First-principles data

| formula | space group | case | functional | remark | result | experiment |
|---|---|---|---|---|---|---|
| perovskite SrBiO3 | - | - | GW (G0W0@r2SCAN) | - | calculated band gap 1.54 eV | - |
| Sc4C3 | I-43d | - | r2SCAN+rVV10 | - | bulk modulus 122 GPa | bulk modulus = 157 GPa |
| orthorhombic BaYFe2O5 | #51 | - | r2SCAN+U | - | bulk modulus 141 GPa | - |
| As2S5 | Fdd2 | (110) surface | r2SCAN+rVV10 | perhaps lowered by a distortion | surface energy 0.29 J/m2 | - |
| LiAl(PO4)(OH) | P-1 | - | r2SCAN meta-GGA | - | volume 8.9 Å³/atom | volume = 8.90 Å³/atom (diffraction) |
| AgAlO2 | P63/mmc | - | DD-r2SCANH with spin-orbit coupling | - | excess of the least direct gap over the band gap by DD-r2SCANH 1.24 eV | - |
| rhombohedral BaGe7P12 | #148 | (10-11)-oriented surface | r2SCAN meta-GGA | - | surface energy 0.59 J/m2 | - |
| tetragonal CsK2CoO2 | #139 | - | derived from the RPA on the spins' coupling (on r2SCAN+U's orbitals) | too small to rank the orders | absolute difference in energy between parallel spins and the best other order by the RPA 2.9 meV per magnetic atom | - |
| trigonal BaTa2O6 | #162 | - | HSE06 hybrid DFT | - | net moment 0.00 μB/atom | - |
| bixbyite In2O3 | - | - | r2SCAN meta-GGA | - | density 7.04 g/cm³; energy above competing phases -519 meV/atom; cohesive energy 4.51 eV/atom | density = 7.117 g/cm³ (cubic), cohesive energy = 4.46 eV per atom (heats of formation) |
| CaIrF6 | R-3 | - | r2SCAN+rVV10 | - | bulk modulus 27 GPa | - |
| BaSeF | Cmce | - | r2SCAN+rVV10 | - | density 5.17 g/cm³; energy above competing phases 26 meV/atom; cohesive energy 4.84 eV/atom | - |
| PbSb2O6-type CaSb2O6 | P-31m | - | AFQMC on cohesion (with the RPA's size correction) | - | cohesive energy by AFQMC 4.705 eV per atom; share of the cohesive energy that comes from correlation 47 % | - |
| tetragonal TiMnPt2 | #123 | - | r2SCAN meta-GGA | - | energy of formation -0.88 eV/atom | - |
| orthorhombic YRhGa | #62 | - | DFT (PBEsol) | - | density 7.88 g/cm³; energy above competing phases -48 meV/atom; states at Fermi level 0.60 per eV per atom | - |
| monoclinic KAs2 | #12 | - | G0W0@HSE06 with spin-orbit coupling | - | inversion energy by G0W0 (negative if inverted) 1.52 eV; margin of the class by G0W0 1.52 eV | - |